Calculated properties

Task: estimate the DFT-PBE result for an Al<sub>3</sub>As<sub>2</sub>P(11-20) slab (space group P3m1) (8.0 Å film).
Answer: electron affinity 4.2 eV

Q: What does HSE03 give for a sheet of CdTiCl6?
A: The electron affinity is 5.4 eV.

Task: estimate the DFT-PBEsol result for a CdHgSTe(11-20) slab (space group R3m) (4.4 Å film).
Answer: electron affinity 3.6 eV

Q: What does r²SCAN+D3(BJ) give for a sheet of Sb2Se2Te (space group R3m) (2 layers) (remark: doubtful)?
A: The electron affinity is 5.0 eV.

Task: estimate the DFT-PBE result for a sheet of MnP2GeSe6 (space group C2) (1 layer).
Answer: electron affinity 4.3 eV

Task: estimate the SCAN result for neutral S on the Se site (SSe) in a sheet of GaSSeTl (36-atom cell) (remark: doubtful).
Answer: electron affinity 4.8 eV

Task: estimate the HSE06@PBE result for a zinc-blende CdSe(1 1 0) slab (space group F-43m) (4.3 Å film).
Answer: electron affinity 3.5 eV
When CdSe (wurtzite, P63mc) is measured, the electron affinity is 4.95 eV (300 K).

Task: estimate the DFT-PBEsol result for a (100)-oriented film of HfO<sub>2</sub> (about 8 Å thick, with Se for the outermost O).
Answer: electron affinity 4.9 eV

Task: estimate the HSE06@PBE result for a HgS<sub>2</sub>Zn(11-20) slab (space group R3m) (4.0 Å film).
Answer: electron affinity 3.7 eV

Task: estimate the DFT (LDA) result for a zinc-blende GaSb(1 1 0) slab (13.0 Å film).
Answer: electron affinity 4.3 eV
As measured, it has an electron affinity of 4.06 eV (single crystal, (110) face, photoelectric threshold minus gap).

Task: estimate the RPBE+D3 result for a wurtzite OZn(10-10) slab (space group P6<sub>3</sub>mc) (11.2 Å film).
Answer: electron affinity 4.6 eV
Experiment gives it an electron affinity of 4.6 eV ((10-10) face).

Task: estimate the MS2 result for a (110)-oriented film of AsGa (about 8 Å thick).
Answer: electron affinity 4.0 eV

Q: What does DFT-PBE give for a F<sub>3</sub>FeNa(1 1 0) slab (space group Cmcm) (9.0 Å film)?
A: The electron affinity is 3.8 eV.

Q: What does DFT-r2SCAN give for a KMgSb(10-10) slab (space group P6<sub>3</sub>mc) (4.2 Å film)?
A: The electron affinity is 2.3 eV.

Q: What does SCAN give for a (110)-oriented film of AsIn (about 11 Å thick)?
A: The electron affinity is 4.2 eV.

Q: What does DFT-PBE give for a rock-salt BrNa(1 1 0) slab (space group Fm-3m) (12.5 Å film)?
A: The electron affinity is 2.3 eV.
Measurements on BrNa (Fm-3m) find an electron affinity of 0.4 eV (experimental parameter quoted from the review by Poole et al.).